Calculated properties

Dy4Pt4BiSb3 in P-43m by HSE06 (remark: doubtful: it includes the strain energy of another functional's geometry) => E_mix (ref. DyPtSb and DyPtBi, both F-43m) -173.5 meV atom⁻¹
rhombohedral calcium yttrium tin oxide (CaY2SnO6) in R3, no. 146, biaxially strained by +4.5% in the (10-10) plane by LDA => strain energy per atom 34.55 meV atom⁻¹, average in-plane normal stress (+ tensile, − compressive) 8.909 GPa
rhombohedral ZnGePAs in R3m, no. 160 by PBEsol => E_form -0.13 eV atom⁻¹
orthorhombic rubidium calcium chloride (RbCa2Cl5) in Immm, no. 71, +3.6% [010]/[100] shear strain by r²SCAN => min. optical phonon freq. at Γ (imag. as negative) 40.99 1/cm
cubic cesium mercury lead chloride (Cs2HgPbCl6) in Fm-3m, no. 225 by r²SCAN => calculated minimum direct energy gap 2.511 eV
BaPdCdGa in R3m, +1% uniaxial strain along [0001] by PBEsol (remark: without LO-TO splitting) => maximum zone-center phonon frequency (no LO-TO splitting) 175 1/cm
orthorhombic La-Y-Pt compound LaYPt2 in Amm2, no. 38, (001) biaxial strain, ε∥ = +1.6%, ε⊥ = 0 by HISS => calculated E_gap 0.00 eV
La2LuY3Bi6 in C2/m by LDA (remark: doubtful: it includes the strain energy of another functional's geometry) => E_form -0.95 eV atom⁻¹
hexagonal La-Au-Pb compound LaAuPb in P63mc, no. 186 by optPBE-vdW => mean atomic volume 28.0 Å3/atom
Y2BiO2 in I4/mmm by r²SCAN (remark: without LO-TO splitting) => maximum zone-center phonon frequency (no LO-TO splitting) 537 1/cm
FeP4 in C2221 by r²SCAN => mean atomic volume 14.1 Å3/atom [observed: volume 14.13 Å³/atom (diffraction)]
tetragonal cesium sodium magnesium phosphide (CsNaMg2P2) in P4mm, no. 99 by HSE06 => calculated E_gap 1.90 eV
monoclinic ordered PbSe0.8Te0.2 in C2/m, no. 12 by PBEsol => mean atomic volume 29.3 Å3/atom
tetragonal cesium palladium hydride (Cs2PdH4) in I4/mmm, no. 139 by HSE06 => E_form -0.36 eV atom⁻¹
HfSnS4 in Pnc2 by MS-B86bl (remark: doubtful: the gap is so narrow that the bands may be inverted) => electron effective mass m* 0.22 m₀
orthorhombic Ni-Au-Ag compound Ni3Au3Ag2 in Fmm2, no. 42 by PBEsol => bulk modulus B0 170 GPa
monoclinic Be2Si2N3Sb in C2, no. 5 by PET-OMAD-S (machine-learned potential) => min. optical phonon freq. at Γ (imag. as negative) 122.5 1/cm
rhombohedral CsScSTe in R3m, no. 160 by rSCAN (remark: doubtful: it includes the strain energy of another functional's geometry) => E_form -1.67 eV atom⁻¹
rhombohedral lutetium lanthanum oxide (LuLaO2) in R-3m, no. 166 by r²SCAN => mean atomic volume 15.0 Å3/atom
ZrGe2O6 in Cm by MACE-MPA-0 (machine-learned potential) (remark: doubtful) => E_form -2.33 eV atom⁻¹
rhombohedral InAl4As4Bi in R3m, no. 160 by LDA => E_form -0.28 eV atom⁻¹
trigonal Pd-Pt-In compound Pd2PtIn3 in P-3m1, no. 164 by PET-OMAD-S (machine-learned potential) => E_form -0.49 eV atom⁻¹
tetragonal silver thallium aluminum selenide (AgTl4AlSe8) in P-42m, no. 111 by PBEsol => bulk modulus B0 27 GPa
monoclinic tin titanium oxide (SnTiO3) in P21/m, no. 11, biaxially strained by -1.2% in the (010) plane by r2SCAN+rVV10 => calculated minimum direct energy gap 2.354 eV
tetragonal Ti-Ru-Cu compound TiRuCu in I4mm, no. 107 by HSE06 => density of states within about 0.2 eV of the Fermi energy 0.655 states/eV per atom, mean Fermi speed 3.251 10⁵ m/s
tetragonal potassium niobate in P4mm, no. 99 by HSE06 => calculated E_gap 2.90 eV
MgBi2 in I4122 by HLE17 => harmonic mean of the directional hole effective masses 0.174 m₀
trigonal SnZrSe3Te in P3m1, no. 156 by rVV10 => C33 38.29 GPa, C44 8.79 GPa, ν_VRH 0.280
orthorhombic Zr4SiGe3Te2Se2 in Fmm2, no. 42 by PBEsol => E_form -1.00 eV atom⁻¹
hexagonal Ni-Pb compound Ni3Pb in P63/mmc, no. 194 by MACE-MPA-0 (machine-learned potential) => mean atomic volume 13.9 Å3/atom
orthorhombic Hf3ZrCN3 in Immm, no. 71 by PET-MAD-S 1.6 (machine-learned potential) => mean atomic volume 12.0 Å3/atom
B1 yttrium nitride, +3.6% [001]/[110] shear strain by r²SCAN => strain energy per atom 7.801 meV atom⁻¹, τ 4.732 GPa